Simulation summary

When a freestanding sheet of In2GaSb3Te9 is calculated with PBE0@PBE, the calculated band gap is 0.94 eV.

When a freestanding sheet of WMoO6 (space group No. 6) (1-layer) is calculated with PBE0@PBE, the calculated band gap is 3.44 eV.

When the (001) surface of diamond cubic Si (space group Fd-3m) (16.3 Å film, hydrogen-capped) is calculated with HSE06@PBE, the calculated band gap is 1.52 eV. Experiment gives bulk Si (diamond cubic, Fd-3m) a band gap of 1.1 eV.

We ran rSCAN on W3Fe3Ge2 (space group Pmmm) and found that its calculated band gap is 0.00 eV.

When Na2TaNbO6 (space group C2) is calculated with BLYP, the calculated band gap is 3.66 eV.

When the (001) ReSTe surface (space group No. 216) (film 15.3 angstroms in thickness) is calculated with HSE06, the calculated band gap is 0.00 eV.

We ran r²SCAN on CdSiO3 (cadmium metasilicate) (space group No. 8) and found that its calculated band gap is 1.23 eV. Measurements on CdSiO3 (P21/c) find a band gap of 5.1 eV (powder, 10 K, synchrotron UV-VUV luminescence excitation edge).

When a freestanding sheet of Cu2WP2Cl2 (space group No. 42) (1-layer) is calculated with PBE0, the calculated band gap is 2.28 eV.

We ran r²SCAN on a sheet of GeBiSbTe4 (space group R3m) (2 layers) and found that its calculated band gap is 0.60 eV. Experiment gives bulk GeBiSbTe4 (trigonal, R-3m) a band gap of 0.2 eV.

We ran GGA-PBE on the (11-20) surface of MgCdSSe (space group P3m1) (8.3 Å film) and found that its calculated band gap is 2.34 eV.

We ran HSE06@PBE on Sn2SiGeO8 (space group No. 71) and found that its calculated band gap is 2.90 eV.

When a freestanding sheet of InTe (indium(II) telluride) is calculated with HSE06, the calculated band gap is 2.04 eV.

We ran revTPSS on the (001) cubic CsO4Cl surface (film 4.0 angstroms in thickness) and found that its calculated band gap is 5.80 eV.

We ran HSE06 on the (100) marcasite-type ruthenium diphosphide surface (film 5.1 angstroms in thickness) and found that its calculated band gap is 0.00 eV. In the lab, bulk RuP2 (Pnnm) shows an optical gap of 0.8 eV (300 K, direct).

We ran GGA-PBEsol on the (11-20) surface of HfTaC2 (space group R-3m) (6.4 Å film) and found that its calculated band gap is 0.00 eV.

We ran HSE06@PBE on the (101) tetragonal platinous sulfide surface (film 12.1 angstroms in thickness) and found that its calculated band gap is 1.35 eV. Experimentally, bulk PtS (P42/mmc) has an optical gap of 0.8 eV (298 K).

We ran GGA-PBEsol on GaAl2As3 (space group No. 119) and found that its calculated band gap is 1.21 eV.

When the (100) In2SeS surface (space group No. 31) (film 8.2 angstroms in thickness) is calculated with GGA-PBE, the calculated band gap is 1.31 eV.

We ran r²SCAN on the (11-20) CuPt-ordered GaAlAs2 surface (space group No. 160) (film 8.1 angstroms in thickness) and found that its calculated band gap is 1.41 eV.

We ran GW (G0W0 from PBE) on YTaO4 (yttrium orthotantalate) (space group No. 4) and found that its calculated band gap is 4.60 eV. In the lab, YTaO4 (phase not stated) shows an optical gap of 5.0 eV (luminescence excitation spectrum).

When a freestanding sheet of TaTe2 (tantalum(IV) telluride) (space group No. 166) (2L) is calculated with r2SCAN+rVV10, the calculated band gap is 0.00 eV. Experiment gives bulk TaTe2 (C2/m) a band gap of 0 eV (metallic, no gap).

When a (100) slab of YMnAl (slab thickness of about 10 Å, indexed in the ordered cell, Al atoms nearest the surface replaced with As) is calculated with GGA-PBEsol (remark: doubtful), the calculated band gap is 0.00 eV.

We ran HSE06@PBE on a sheet of tetragonal BiOBr (space group P4/nmm) (1 layer) and found that its calculated band gap is 3.37 eV. When bulk BiOBr (P4/nmm) is measured, the band gap is 2.87 eV.

We ran PBE0@PBE on the (010) YIn2N3 surface (space group No. 71) (film 7.2 angstroms in thickness) and found that its calculated band gap is 1.93 eV.